DFT results

Within HSE06, neutral Rh on the Ge site (Rh_Ge) (site 1 of 2) in ordered Ba0.5Ca0.5RhGe (space group P4mm, no. 99) (24-atom cell, from the pure elements) (remark: doubtful: it includes the strain energy of another functional's geometry) is found to have a defect formation enthalpy ΔHf of 1.88 eV.
The (101) surface of SrZn2P2 (space group I4/mmm) (11.2 Å film) was studied in HSE06, where its calculated bandgap equals 1.65 eV. As measured, bulk SrZn2P2 (P-3m1) has a band gap of 1.7 eV (powder, diffuse reflectance).
A neutral Zr vacancy (V_Zr) (14-fold site) in Zr3InC (space group C2/m, no. 12) (30-atom cell) was studied in HISS, where its near-Fermi-level density of states (DOS, window half-width ≈ 0.4 eV) equals 0.403 states/eV per atom.
the (100) ScTaCo2Bi2 surface (space group Pmn2_1, no. 31) (4.3 Å film) was studied in r2SCAN, where its VBM depth below vacuum equals 4.09 eV.
Sc4Cu2ZnAl (space group R-3m, no. 166) was studied in optB88-vdW, where its near-Fermi-level density of states (DOS, window half-width ≈ 0.4 eV) equals 0.919 states/eV per atom.
A neutral Mg vacancy in Mg2Rh5NiB2 (space group P4/mbm) (40-atom cell, from the pure elements) was studied in HSE06 (remark: doubtful: it includes the strain energy of another functional's geometry), where its defect formation enthalpy ΔHf equals 3.71 eV.
the (101) CrPt5 surface (space group P4/mmm, no. 123) (10.6 Å film) was studied in PBEsol (remark: doubtful), where its surface energy equals 2.25 J m-2.
Neutral Ge on the Si site (Ge_Si) (site 5 of 5) in SnSi5CGe5 (space group Cm, no. 8) (36-atom cell) was studied in HISS, where its near-Fermi-level density of states (DOS, window half-width ≈ 0.4 eV) equals 0.045 states/eV per atom.
A Ge atom occupying a Hg lattice site (Ge_Hg) in mercuric oxide (space group P3_221, no. 154) (1 in 12) was studied in r2SCAN (remark: doubtful: it includes the strain energy of another functional's geometry), where its energy of substitution equals -1.74 eV.
A Si atom occupying a S lattice site (Si_S) in zinc-blende cadmium sulfide (1 in 16) was studied in PBEsol, where its energy of substitution equals 4.23 eV.
A slab model of the (11-20) surface of LaHg2 (about 8 Å thick, with Ga for the outermost Hg) was studied in LDA, where its near-Fermi-level density of states (DOS, window half-width ≈ 0.2 eV) equals 0.902 states/eV per atom.
the (10-10) Pt5Ni surface (space group P-62m, no. 189) (4.1 Å film) was studied in HSE06 (remark: doubtful), where its workfunction equals 4.96 eV.
A Zr atom occupying a Mn lattice site (Zr_Mn) (next to 4 Co and 4 Mn) in Mn2CoAl (space group F-43m, no. 216) (1 in 16) was studied in PBEsol (remark: doubtful), where its energy of substitution equals 0.52 eV.
A neutral Rh vacancy (V_Rh) (next to 3 Rh and 5 Zn) in Sr2Rh5Zn5 (space group Pmmm, no. 47) (24-atom cell) was studied in PBEsol, where its near-Fermi-level density of states (DOS, window half-width ≈ 0.4 eV) equals 0.584 states/eV per atom.
A S atom occupying an O lattice site (S_O) (1-fold site) in BaTiV2O8 (space group P-3m1, no. 164) (1 in 24) was studied in r2SCAN, where its unit-cell edge length a equals 5.519 Å, its length of lattice vector c equals 7.162 Å, its avg. dopant–NN distance equals 2.132 Å and its ΔV/V (per-atom volumes) equals 1.133 %.
Within HSE06+D3, Ca2PbI6 (space group P-31m, no. 162) is found to have a volume per atom of 42.9 Å3/atom.